{"compound": "AgPO3", "space_group": "R-3c", "method": "DFT-PBE", "remark": "doubtful: it includes the strain energy of another functional's geometry", "formation energy from the elements [eV atom⁻¹]": -0.65}
{"compound": "GaAuTe2", "space_group": "P4/nmm", "method": "DFT-PBE", "a [Å]": 4.135, "length of lattice vector c [Å]": 11.67, "density [g/cm^3]": 8.687, "average distance from each atom to its closest neighbor [Å]": 2.888}
{"compound": "Ru2CaSrO6", "space_group": "I-42m", "system": "(001) biaxial strain, ε = -1.6%", "method": "DFT-PBEsol", "density of states N(E) averaged over approximately E_F ± 0.2 eV [states/eV per atom]": 0.528, "spin polarisation in the vicinity of the Fermi level [%]": -19.72, "max. atomic spin moment m_s [μB]": 0.874, "ΔE vs. the undeformed cell [meV per atom]": 5.947, "direction-averaged in-plane stress σ_ip (positive for tension) [GPa]": -5.218}
{"compound": "Ni8CoFe2Mn", "space_group": "Pmm2", "method": "PW91", "calculated band gap [eV]": 0.00}
{"compound": "Ga2SeS", "system": "free-standing 2D crystal, uniaxial ε = -1% along the shortest lattice translation", "method": "DFT-HSE06", "calculated band gap [eV]": 3.04}
{"compound": "Sc2SSeTe", "system": "sheet", "method": "DFT-PBEsol", "average in-plane Young's modulus Y_2D [N/m]": 79.67}
{"compound": "Mo2WNbSe8", "space_group": "Imm2", "method": "DFT-r2SCAN", "density of states N(E) averaged over approximately E_F ± 0.4 eV [states/eV per atom]": 0.244}
{"compound": "GaMgInO4", "space_group": "R3m", "system": "at 7.5 GPa", "method": "DFT-PBEsol", "electron band mass [m0]": 0.26}
{"compound": "SnZr2HfO8", "space_group": "Amm2", "method": "SCAN", "calculated minimum direct band gap [eV]": 3.492}
{"compound": "Al3ScN4", "space_group": "Cm", "system": "Cm configuration, 46% heteroatomic pairs", "method": "DFT-PBEsol", "remark": "doubtful: it includes the strain energy of another functional's geometry", "relative energy vs. the Cm ordering with 42% heteroatomic pairs [meV per atom]": -9.942}
{"compound": "LaLiP2O7", "space_group": "I-4m2", "method": "revPBE", "remark": "doubtful", "density of states N(E) averaged over approximately E_F ± 0.4 eV [states/eV per atom]": 0.049}
{"compound": "tetragonal BaTiO3", "space_group": "P4mm", "system": "+1% biaxial strain in the (001) plane, other dimensions held", "method": "GW (G0W0@LDA)", "calculated band gap [eV]": 3.33, "experiment": "unstrained BaTiO3 (P4mm): band gap 3.4 eV (bulk)"}
{"compound": "GeSi9", "space_group": "I-4", "system": "(001) biaxial strain, ε = -0.8%", "method": "DFT-PBEsol", "a [Å]": 8.553, "length of lattice vector c [Å]": 5.487, "density [g/cm^3]": 2.692, "average distance from each atom to its closest neighbor [Å]": 2.348, "shortest bond length from Si to its first coordination sphere [Å]": 2.343, "distance from silicon to the furthest atom in its first coordination sphere [Å]": 2.388}
{"compound": "BeAgN", "space_group": "P2_1/c", "method": "DFT-PBEsol", "formation energy from the elements [eV atom⁻¹]": -0.20}
{"compound": "MoVCl6", "space_group": "P-31m", "system": "(10-10) biaxial strain, ε = +2%", "method": "DFT-r2SCAN", "max. atomic spin moment m_s [μB]": 1.924}
{"compound": "wurtzite CdSe", "space_group": "P63mc", "method": "DFT (LDA)", "softest optical mode frequency at q = 0 (negative if unstable) [cm⁻¹]": 33.30}
{"compound": "SnSi5N8", "space_group": "R-3m", "method": "GFN1-xTB (tight binding)", "polycrystalline transverse sound velocity [km s⁻¹]": 6.047, "Debye temperature Θ_D from the average sound velocity [K]": 945.8}
{"compound": "In2PSb", "space_group": "R-3m", "method": "DFT-PBEsol", "calculated band gap [eV]": 0.00}
{"compound": "LiNaI6O16", "space_group": "P-4", "system": "(100) biaxial strain, ε = +0.8%", "method": "DFT-PBE", "remark": "doubtful: the cell may not be fully relaxed", "density [g/cm^3]": 4.365, "average distance from each atom to its closest neighbor [Å]": 1.892, "shortest bond length from Li to its first coordination sphere [Å]": 2.285, "distance from lithium to the furthest atom in its first coordination sphere [Å]": 2.290, "relative change in the (100) interplanar spacing [%]": -0.655}
{"compound": "W3S5Se", "system": "free-standing 2D crystal, uniaxial ε = +0.75% along the shortest lattice translation", "method": "GFN1-xTB (tight binding)", "hole conductivity effective mass (directional harmonic mean) [m0]": 0.698, "ΔE vs. the undeformed cell [meV per atom]": 0.575, "uniaxial stress (tension positive) [N/m]": 0.814}
{"compound": "BAlN2", "space_group": "Cm", "method": "DFT-PBEsol", "V/N [Å3/atom]": 8.1}
{"compound": "Al3Cu2Pt", "space_group": "Fmm2", "system": "at 4.5 GPa", "method": "DFT (LDA)", "density of states N(E) averaged over approximately E_F ± 0.2 eV [states/eV per atom]": 0.345}
{"compound": "perovskite CrYO3", "system": "(001) biaxial strain, ε = -1.5%", "method": "MACE-MPA-0 (machine-learned potential)", "remark": "not the ground state", "V/N [Å3/atom]": 11.3}
{"compound": "Ga2TeSe", "system": "free-standing 2D crystal, uniaxial ΔL/L_0 = +2% along the in-plane direction orthogonal to a shortest lattice vector", "method": "GLLB-SC", "calculated band gap [eV]": 2.04}
{"compound": "BiSb3SeTe5", "space_group": "Cm", "system": "(100) biaxial strain, ε = -3%", "method": "DFT-HSE06", "calculated band gap [eV]": 0.00}
{"compound": "Mg5CdO6", "space_group": "P2/m", "method": "RPBE", "remark": "doubtful: it includes the strain energy of another functional's geometry", "formation energy from the elements [eV atom⁻¹]": -2.29}
{"compound": "SnO2", "space_group": "I4/m", "system": "+1.6% uniaxial strain parallel to [001]", "method": "DFT-PBE", "V/N [Å3/atom]": 15.8, "experiment": "unstrained SnO2 (P42/mnm): volume 11.92 Å³/atom (diffraction)"}
{"compound": "A-Gd2O3", "system": "-1.5% uniaxial strain parallel to [1-100]", "method": "optB86b-vdW+U", "max. atomic spin moment m_s [μB]": 6.842}
{"compound": "joegoldsteinite (Cr2MnS4)", "method": "LAK", "remark": "not the ground state", "max. atomic spin moment m_s [μB]": 4.359, "experiment": "ordered moment 4.7 μB (powder, for Mn, 4.2 K, neutron diffraction)"}
{"compound": "LiNiSe2S2", "space_group": "P2/m", "system": "in the NiCuSe2S2 lattice", "method": "DFT-r2SCAN", "density of states N(E) averaged over approximately E_F ± 0.2 eV [states/eV per atom]": 0.481}
{"compound": "HfSnSe2Te2", "system": "sheet", "method": "WC", "calculated band gap [eV]": 0.00}
{"compound": "Hg5Ca", "space_group": "P6/mmm", "method": "DFT-r2SCAN", "density of states N(E) averaged over approximately E_F ± 0.2 eV [states/eV per atom]": 0.370}